DFT results

MnCoW2O8 [#3], -2.25% uniaxial strain along [001], other dimensions held
functional: PBEsol
net spin moment: 0.63 Bohr magnetons per atom

PtSi [#216]
functional: LDA
density of states within about 0.2 eV of the Fermi energy: 0.411 states/eV per atom
avg. Fermi velocity v_F: 9.457 10⁵ m/s

WTiO4 [#30], -2.4% uniaxial strain along [100]
functional: PET-OMAD-S (machine-learned potential)
elastic strain energy: 4.730 meV/atom
uniaxial stress σ (positive in tension): -5.880 GPa

La3AlC [Pm-3m], -1.5% biaxial strain in the (001) plane
functional: PBEsol+SOC
remark: doubtful: the k-mesh, or the interpolation on it, may be too coarse
density of states within about 0.2 eV of the Fermi energy: 0.768 states/eV per atom

Sc2In2AlGaN6 [#6]
functional: MACE-MPA-0+D3(BJ) (machine-learned potential)
volume: 10.9 Å³/atom

Mn2PCl [#99]
functional: rev-vdW-DF2
net spin moment: 0.00 Bohr magnetons per atom

Ba2SrHfTi2O9 [#65], -2% biaxial strain in the (001) plane
functional: PBE
volume: 13.0 Å³/atom

Hg2GeSe4 [#40]
functional: PBE
calculated energy band gap: 0.00 eV
experiment: Hg2GeSe4 (I-4): band gap 1.17 eV (powder, UV-vis diffuse reflectance)

YInAl2N4 [Pmm2]
functional: PBEsol0
calculated energy band gap: 3.13 eV

SiIn [I-4m2]
functional: PBE
density of states within about 0.2 eV of the Fermi energy: 0.491 states/eV per atom
avg. Fermi velocity v_F: 10.12 10⁵ m/s

GeSe2, 2D form, on the lattice of HfSe2
functional: HSE06
valence band maximum below the vacuum level: 6.44 eV

cubic perovskite PbSnO3, -2% uniaxial strain along [001]
functional: PBEsol
elastic strain energy: 4.620 meV/atom
uniaxial stress σ (positive in tension): -5.369 GPa